Simulation summary

With r2SCAN meta-GGA, we obtain for triclinic As$_{16}$Hg$_7$W [P1] (remark: the magnetic order is undecided) a net magnetization of 0.05 μB/atom. With r2SCAN meta-GGA, we obtain for Hf3B3C [Cmcm] a net magnetization of 0.00 μB/atom. With r2SCAN meta-GGA, we obtain for Cd2Sn2SbP3 [C2] a net magnetization of 0.00 μB/atom. Calculations on monoclinic AgLu$_{12}$O$_{48}$Y$_{11}$ [Cm] with r2SCAN meta-GGA (remark: the magnetic order is undecided) yield a net magnetization of 0.03 μB/atom. With r2SCAN meta-GGA, we obtain for tetragonal GePd$_8$ [I4/mmm] a net magnetization of 0.00 μB/atom. With r2SCAN meta-GGA, we obtain for orthorhombic Au$_5$BaSn$_2$ [Immm] a net magnetization of 0.00 μB/atom. With r2SCAN meta-GGA, we obtain for tetragonal Fe$_3$GeMn$_2$ [I4$_1$/amd] a net magnetization of 2.40 μB/atom. Calculations on triclinic O$_{48}$SbSr$_8$Ta$_{15}$ [P1] with r2SCANh yield a net magnetization of 0.00 μB/atom. Calculations on monoclinic LiMgSn$_2$Sr$_2$ [P2$_1$/c] with r2SCAN meta-GGA yield a net magnetization of 0.00 μB/atom. Calculations on tetragonal Ba$_9$HIn$_4$ [I4/m] with r2SCAN+rVV10 yield a net magnetization of 0.00 μB/atom. With GGA-PBEsol, we obtain for L12 Rh$_3$Ta a net magnetization of 0.00 μB/atom. Calculations on orthorhombic IrU [Cmcm] with r2SCAN meta-GGA (remark: the magnetic order is undecided) yield a net magnetization of 0.00 μB/atom. Measurements on IrU (P21) find a saturation moment per atom of 0.246 μB (single crystal, 2 K, SQUID magnetometry). With r2SCAN meta-GGA, we obtain for hexagonal C$_3$Nb$_4$Zn [P6$_3$/mmc] a net magnetization of 0.00 μB/atom. With r2SCANh, we obtain for trigonal HgMg$_7$O$_{12}$Zn$_4$ [P3m1] a net magnetization of 0.00 μB/atom. Calculations on trigonal SeSi$_3$Te$_2$ [P$\bar{3}$m1] with r2SCAN+rVV10 yield a net magnetization of 0.00 μB/atom. Calculations on parkerite-type Bi$_2$Ni$_3$Se$_2$ with r2SCAN+rVV10 yield a net magnetization of 0.00 μB/atom.